First-principles data

crystal	space group	theory	remark	result	expt.
Ta3CAs	#63	r²SCAN	-	⟨ε2^inter⟩ (λ = 800–2500 nm) 41.6; spectrally averaged (700–1350 nm) volume-normalised absorption of a small nanosphere in water 4.7 μm² per μm³; spectrally averaged (400–700 nm) volume-normalised absorption of a small nanosphere in water 14.0 μm² per μm³	-
ordered GaSe0.5S0.5	#186	r²SCAN	-	electron band mass 0.43 m_0	-
Ti(SeO3)2	#4	GGA-PBEsol	-	average volume per atom 14.0 Å3/atom	Ti(SeO3)2 (P21/c): volume = 13.75 Å³/atom (diffraction)
NaLi2PdAu2	P4/mmm	r²SCAN	-	resistivity ρ at 300 K 5.6 μΩ·cm	-
RbLiHfTe3 (rubidium lithium hafnium telluride)	#62	r²SCAN	-	mass density 5.42 g/cm³; E_compound − E_competing phases -9 meV/atom; cohesive energy (E_coh) 3.74 eV atom⁻¹	-
La3Sb	Pm-3n	r2SCAN+rVV10	-	ΔHf -0.60 eV atom⁻¹	-
GeSeS	#9	r²SCAN	-	high-frequency dielectric constant ε∞ (r2SCAN) 5.78	-
HgSnF6 (mercury tin fluoride)	#148	r2SCAN+rVV10	-	mass density 6.20 g/cm³; E_compound − E_competing phases -23 meV/atom; cohesive energy (E_coh) 3.52 eV atom⁻¹	-
Sr-Cu-Ga compound SrCuGa	#187	r²SCAN	-	net magnetic moment μ 0.00 μB per atom	-
Na4SrSb2	R-3m	HSE	-	calculated min. direct gap 1.35 eV	-
KRh2As2 (potassium rhodium arsenide)	#139	r²SCAN	-	average volume per atom 21.4 Å3/atom	-
Ca2AcAsO6	#146	GGA-PBEsol	without LO-TO splitting	highest Γ-point phonon frequency 708 1/cm	-